Task: estimate the DFT-HSE06 result for ordered BeTe0.6Se0.4 (#5).
Answer: calculated minimum direct band gap 3.28 eV

Task: estimate the DFT-HSE06 result for LiGeSbSe3 (#1).
Answer: calculated minimum direct band gap 0.76 eV

Task: estimate the DFT-HSE06 result for BaCu2GeS4 (#152).
Answer: calculated minimum direct band gap 2.39 eV
In the lab, BaCu2GeS4 (P3121) shows a band gap of 2.47 eV (powder).

Q: What does DFT-HSE06 give for CuAuIn2Te2Se2 (#5)?
A: The calculated minimum direct band gap is 0.32 eV.

Task: estimate the DFT-HSE06 result for K6MgO4 (P63mc).
Answer: calculated minimum direct band gap 3.22 eV

Q: What does HSE06+D3 give for FeHfCl6 (#163)?
A: The calculated minimum direct band gap is 3.72 eV, the mass density is 3.78 g/cc and the energy relative to competing phases is 6 meV atom⁻¹.

Q: What does HSEsol give for Ag2BeSiTe4 (#82)?
A: The calculated minimum direct band gap is 1.88 eV, the calculated fundamental gap including spin–orbit effects is 1.51 eV, the mass density is 5.84 g/cc and the energy relative to competing phases is -13 meV atom⁻¹.

Task: estimate the DFT-HSE06 result for CuIn3Sb2Te2 (#115).
Answer: calculated minimum direct band gap 0.56 eV and calculated fundamental gap including spin–orbit effects 0.31 eV

Q: What does r2SCAN+U give for Sr2Mn(OH)6 (#14)?
A: The calculated minimum direct band gap is 2.89 eV and the calculated fundamental gap including spin–orbit effects is 2.87 eV.

Q: What does DFT-HSE06 give for neodymium dioxymonocyanamide (Nd2O2(CN2)) (#164) (remark: 4f levels left out)?
A: The calculated minimum direct band gap is 4.97 eV.

Q: What does DFT-HSE06 give for MgBeSe2 (#33)?
A: The calculated minimum direct band gap is 4.13 eV and the calculated fundamental gap including spin–orbit effects is 4.00 eV.

Task: estimate the DFT-HSE06 result for K2TeO4 (P21/c).
Answer: calculated minimum direct band gap 4.11 eV

Q: What does DFT-HSE06 give for GeSe2 (I-42d)?
A: The calculated minimum direct band gap is 2.77 eV and the calculated fundamental gap including spin–orbit effects is 2.48 eV.
As measured, GeSe2 (P21/c) has a band gap of 2.5 eV (crystalline). As measured, GeSe2 (amorphous) has an optical gap of 2.25 eV.

Q: What does DFT-HSE06 give for BaYAgTe3 (#63)?
A: The calculated minimum direct band gap is 1.68 eV.

Q: What does DFT-HSE06 give for Zr3GeO8 (#121)?
A: The calculated minimum direct band gap is 5.93 eV.

Q: What does r2SCANh give for Sr4Nb2O9 (#176)?
A: The calculated minimum direct band gap is 5.34 eV, the calculated fundamental gap including spin–orbit effects is 5.25 eV, the mass density is 4.83 g/cc and the energy relative to competing phases is -6 meV atom⁻¹.

Task: estimate the r2SCANh result for BaSnSi3O9 (#188).
Answer: calculated minimum direct band gap 5.83 eV, mass density 4.14 g/cc and energy relative to competing phases -30 meV atom⁻¹

Q: What does DFT-HSE06 give for inverse spinel zinc orthostannate (#91)?
A: The calculated minimum direct band gap is 3.26 eV.

Task: estimate the DFT-HSE06 result for SrAl12O19 (P63/mmc).
Answer: calculated minimum direct band gap 6.57 eV and calculated fundamental gap including spin–orbit effects 6.57 eV
As measured, it has a band gap of 7.6 eV (magnetoplumbite, approximate).

Task: estimate the DFT-HSE06 result for GeSeS (#14).
Answer: calculated minimum direct band gap 3.02 eV

Q: What does DFT-HSE06 give for AgZn2AlS4 (I-42m)?
A: The calculated minimum direct band gap is 3.04 eV, the calculated fundamental gap including spin–orbit effects is 3.03 eV, the mass density is 3.96 g/cc and the energy relative to competing phases is 11 meV atom⁻¹.

Q: What does HSE06+D3 give for ordered Mg0.5Cd0.5SnP2 (#82)?
A: The calculated minimum direct band gap is 1.92 eV, the mass density is 4.27 g/cc and the energy relative to competing phases is 10 meV atom⁻¹.

Task: estimate the DFT-HSE06 result for huanzalaite (magnesium tungstate).
Answer: calculated minimum direct band gap 5.04 eV, calculated fundamental gap including spin–orbit effects 4.95 eV, mass density 6.89 g/cc and energy relative to competing phases -83 meV atom⁻¹
In experiments on MgWO4 (P2/c), the band gap is 4.06 eV (wolframite, monoclinic), the band gap is 4.06 eV (wolframite, direct, optical absorption) and the density is 6.89 g/cm³.

Q: What does DFT-HSE06 give for MgSiAsP (I212121)?
A: The calculated minimum direct band gap is 1.89 eV.